First-principles data

- α-NaFeO2-type SrHfN2 (R-3m), +2% biaxial strain in the (0001) plane, other dimensions held: DFT-r2SCAN strain energy per atom 14.12 meV per atom, avg. in-plane stress (+ = tension) 7.915 GPa
- Ba2ScZrO6 (Fm-3m): DFT-PBEsol (remark: without LO-TO splitting) highest Γ-point phonon frequency 743 cm⁻¹
- BSi2P (I-42d), +1.2% uniaxial strain along [100]: PBEsol on HSE06 bands + SOC (remark: doubtful) direction-averaged μ_e at 300 K 925.7 cm²/Vs, electron mobility parallel to the applied stress at 300 K 1340 cm²/Vs, average electron mobility perpendicular to the stress at 300 K 718.4 cm²/Vs, μ_p at 300 K (isotropic average) 918.0 cm²/Vs, μ_h along the stress axis at 300 K 890.8 cm²/Vs, 300 K mobility of holes averaged over directions perpendicular to the stress 931.6 cm²/Vs
- InHBr (C2/m): WC calculated minimum direct energy gap 2.076 eV
- SiBr2Cl (C2/m), at 2 GPa: GW (G₀W₀@HSE06) calculated minimum direct energy gap 7.023 eV
- TiNbMnRu (Cmm2): r2SCAN+rVV10 calculated band gap E_g 0.0 eV
- ScAlO3 (R3c): DFT-PBEsol static dielectric constant ε_0 16
- MnAl2S2Se2 (P1): PET-OMat-S (machine-learned potential) V/N 24 Å3/atom
- PbSi4C (Imm2), -3.6% uniaxial strain along [010], other dimensions held: DFT-r2SCAN (remark: doubtful: the k-mesh, or the interpolation on it, may be too coarse) shortest C–neighbor distance in the first coordination shell 1.959 Å, longest C–X distance (X = first-shell neighbor) 1.959 Å
- K2NiF4-type Sr2TiO4: DFT-PBEsol static dielectric constant ε_0 63 [experiment: static permittivity = 39.41 (tetragonal Ruddlesden-Popper n=1, ceramic, Hakki-Coleman dielectric resonator)]
- BeZn3S4 (P-43m): DFT-r2SCAN E_f -1.0 eV atom⁻¹
- RuGe2Al6 (P-62m): r2SCAN+SOC E_f -0.2 eV atom⁻¹
- Na6S2Se (I4/mmm): DFT-r2SCAN (remark: doubtful) orientationally averaged effective hole mass (harmonic average) 1.846 m0
- ordered Sr0.5Ba0.5CuAs (P-3m1): HSE12 V/N 24 Å3/atom
- Al2BP3 (Imm2), +0.75% biaxial strain in the (001) plane: DD-r2SCANH calculated band gap E_g 1.7 eV
- GdRu2 (Fd-3m): DFT-r2SCAN (remark: not the ground state; doubtful) V/N 18 Å3/atom
- Ag3SeF2 (Immm): SevenNet-0 (machine-learned potential) (remark: doubtful: it relaxed to a cell whose proportions differ from the given one's by over 8%; without LO-TO splitting) highest Γ-point phonon frequency 231 cm⁻¹
- V2MoSi2 (P4/mbm): DFT-PBEsol calculated band gap E_g 0.0 eV
- Pb2CGe (P3m1): DFT-HSE06 V/N 25 Å3/atom
- Cu3Co (Pmmm): DFT-PBEsol (remark: doubtful) net magnetization 0.4 μB/atom
- BaSe3 (Pc): DFT-PBEsol calculated band gap E_g 0.5 eV [experiment: BaSe3 (P-421m): band gap = 1.6 eV (powder, optical absorption edge)]
- ScCu5 (F-43m): DFT-r2SCAN E_f -0.2 eV atom⁻¹
- Rh2In3 (P-3m1): DFT-HSE06 lowest zone-center optical phonon frequency (negative if imaginary) 106.2 cm⁻¹
- NbMn4Mg (F-43m): DFT-PBEsol E_f 0.0 eV atom⁻¹
- ScCuMnGe2 (I-4m2): DFT-PBEsol (remark: without LO-TO splitting) highest Γ-point phonon frequency 281 cm⁻¹
- Li7TaO6 (R3): DD-RSH-CAM calculated minimum direct energy gap 8.292 eV
- Bi2Si2O7 (C2/m): DFT-HSE06 CBM effective mass 0.73 m0
- IrAl3 (P-3m1): DFT-r2SCAN phonon contribution to the basal-plane electrical resistivity at 300 K 10.43 μΩ-cm, c-axis electron-phonon resistivity at 300 K 11.96 μΩ-cm, electron-phonon coupling constant λ 0.445, electronic mean free path at T = 300 K 10.76 nm
- BaIrGe (P4/nmm): SevenNet-0 (machine-learned potential) E_f -0.7 eV atom⁻¹
- B19 TiAu martensite: DFT-PBEsol electronic density of states near the Fermi level (within about 0.2 eV) 0.970 states/eV per atom, average Fermi velocity 3.201 10⁵ m/s, spin polarisation near the Fermi level 8.37 %, largest local spin magnetic moment μ_spin 0.431 Bohr magnetons [experiment: ordered moment = 0.15 μB (for Ti, at 2 K, by neutron diffraction, on a polycrystal)]
- BaSr2S3 (Immm): DFT (LDA) (remark: doubtful: it includes the strain energy of another functional's geometry) E_f -2.2 eV atom⁻¹
- SrPbHf2O6 (Imm2): DFT (LDA) E_f -3.3 eV atom⁻¹